- Pb$_3$Ge$_2$O$_{10}$ in C2/m: r2SCAN volume per atom 12 Å³/atom
- AgBiS$_2$ in C2/c: r²SCAN+rVV10 volume per atom 22 Å³/atom [expt.: AgBiS2 (P-3m1): volume 22.79 Å³/atom (diffraction)]
- CrTi$_2$O$_6$ in Cmmm: r2SCAN volume per atom 10 Å³/atom
- LuZrBi$_2$ in P$\bar{3}$m1: r²SCAN+rVV10 volume per atom 28 Å³/atom
- CaCo$_2$NiB$_2$ in Cmmm, ISPIN = 1: r2SCAN volume per atom 11 Å³/atom
- SrMgHg$_{10}$Se$_4$S$_8$ in P1, ISPIN = 1: r²SCAN+rVV10 volume per atom 26 Å³/atom
- Ru$_2$AlGe$_2$ in I4/mmm: r2SCAN volume per atom 14 Å³/atom
- Sr$_2$Ca$_5$Zn$_2$As$_2$Se$_6$ in P3m1: r²SCAN+rVV10 volume per atom 26 Å³/atom
- ordered PbZr$_{0.75}$Ti$_{0.25}$O$_3$ in Pm: HSE06 volume per atom 14 Å³/atom
- Ti3Te2O12 in R-3: HSE06 volume per atom 17 Å³/atom
- ordered Mg$_{0.5}$Cd$_{0.25}$Zn$_{0.25}$S in I$\bar{4}$2m: r2SCAN volume per atom 22 Å³/atom
- CoZn$_3$ in I4/mmm: r²SCAN+rVV10 volume per atom 13 Å³/atom
- HfSnN2 in R-3m: r2SCAN volume per atom 15 Å³/atom
- CaLa$_2$AlBr$_3$ in P4/mmm: r²SCAN+rVV10 volume per atom 33 Å³/atom
- ordered KHf$_{0.75}$Ti$_{2.25}$N$_4$ in Pm: r2SCAN volume per atom 12 Å³/atom
- Co$_7$Ni in Fm$\bar{3}$m: r2SCAN volume per atom 11 Å³/atom
- Na$_3$AuAl$_4$Si$_8$O$_{24}$ in P2: r2SCAN volume per atom 10 Å³/atom
- ordered BeSe$_{0.2}$S$_{0.8}$ in R3m: HSE06+D3 volume per atom 14 Å³/atom
- LaCu$_3$ in Cmcm: r²SCAN+rVV10 volume per atom 17 Å³/atom
- antiperovskite Fe$_3$InN in Pm$\bar{3}$m: r2SCAN volume per atom 12 Å³/atom
- K11Pt4(HSO3)4(SO3)4Br2Cl7 in P1: r2SCAN volume per atom 19 Å³/atom
- Ni$_5$Ir$_{10}$Au$_3$ in P$\bar{3}$m1: r2SCAN volume per atom 14 Å³/atom
- VMo$_7$PdAu$_3$ in P4$_2$mc: r2SCAN volume per atom 16 Å³/atom
- SrSiN$_2$ in I$\bar{4}$2d: r2SCAN volume per atom 13 Å³/atom [expt.: SrSiN2 (P21/c): volume 13.71 Å³/atom (150 K, diffraction)]